First-principles data

SOGGA11-X gives strontium zinc phosphide (SrZn2P2) (P-3m1, no. 164) a calculated band gap of 3.08 eV. Experimentally, it has a band gap of 1.7 eV (powder, diffuse reflectance). PET-OMAD-S (machine-learned potential) predicts that Ga3N2As (P3m1, no. 156) has a lowest optical phonon at the zone centre (negative if imaginary) of 71.48 cm⁻¹. DFT-LDA predicts that Pt3Se4Te2 (P3m1, no. 156) has a volume of 20.5 Å³ per atom. AM05 predicts that BaO4IBr (Aea2, no. 41) has a mean electron effective mass of 0.77 electron masses.